Simulation summary

AK13 gives Mg$_\text{Ti}$ in orthorhombic perovskite BaO$_3$Ti (substituted fraction x = 1/8) (remark: doubtful: the moment doesn't fit the electron count, so bands are partly filled on this k-mesh) a calculated widest gap near the Fermi level of 2.695 eV and a calculated gap between filled and empty levels of 0.000 eV. In the lab, undoped BaO3Ti (tetragonal, P4mm) shows a band gap of 3.2 eV. hybrid DFT (HSE06) predicts that O$_\text{N}$ (site 2 of 4) in Al$_5$Ga$_2$N$_7$ (Imm2, orthorhombic) (O doping level: 14.3%) (remark: doubtful: the cells may differ in a second way, such as a distortion that only some of them made, so their differences needn't come from the stated change) has a calculated widest gap near the Fermi level of 3.283 eV and a calculated gap between filled and empty levels of 0.000 eV. GW (G0W0 from HSE06) gives SnSi15 (Pmm2) a calculated widest gap near the Fermi level of 0.856 eV and a calculated gap between filled and empty levels of 0.856 eV. DD-PBE0 gives Se$_\text{i}$[0] in Cd$_2$S$_5$SeZn$_4$ (Cm, monoclinic) (36 atoms/cell) a calculated widest gap near the Fermi level of 2.321 eV and a calculated gap between filled and empty levels of 2.321 eV. DD-RSH-CAM+SOC predicts that Ba2CdZnO2S2 (P3m1) has a calculated widest gap near the Fermi level of 3.990 eV and a calculated gap between filled and empty levels of 3.990 eV. DD-r²SCANH gives Al substituting for B in KBPO4F (Cc) (1 in 6) a calculated widest gap near the Fermi level of 10.72 eV and a calculated gap between filled and empty levels of 10.72 eV. DFT (r2SCAN) gives Si$_\text{I}$ (site 2 of 4) in AuI$_4$NaO$_{12}$ (P1, triclinic) (substituted fraction x = 1/8) (remark: doubtful) a calculated widest gap near the Fermi level of 1.265 eV. In the lab, undoped AuI4NaO12 (P1) shows a band gap of 2.6 eV. r²SCAN+D3(BJ)-ATM predicts that Ga$_\text{Sb}$[0] in AlGa$_2$PSb$_2$ (I$\bar{4}$m2, tetragonal) (30 atoms/cell) has a calculated widest gap near the Fermi level of 0.260 eV and a calculated gap between filled and empty levels of 0.000 eV. DD-r²SCANH predicts that BaHIO (Pnma, orthorhombic) has a calculated widest gap near the Fermi level of 6.532 eV and a calculated gap between filled and empty levels of 6.532 eV. hybrid DFT (HSE06) predicts that ordered In$_{0.5}$Ga$_{0.5}$N (Pm, monoclinic) has a calculated widest gap near the Fermi level of 1.323 eV and a calculated gap between filled and empty levels of 1.323 eV. In experiments on In0.5Ga0.5N (alloy, wurtzite, P63mc), the band gap is 1.75 eV (film, 295 K, optical absorption). DFT (r2SCAN) gives Va$_\text{P}$[0] (site 2 of 4) in Al$_5$In$_2$P$_4$Sb$_3$ (Cm, monoclinic) (70 atoms/cell) a calculated widest gap near the Fermi level of 0.717 eV and a calculated gap between filled and empty levels of 0.000 eV. DD-r²SCANH predicts that CdHg$_2$S$_2$Se (C2, monoclinic) has a calculated widest gap near the Fermi level of 1.943 eV and a calculated gap between filled and empty levels of 1.943 eV.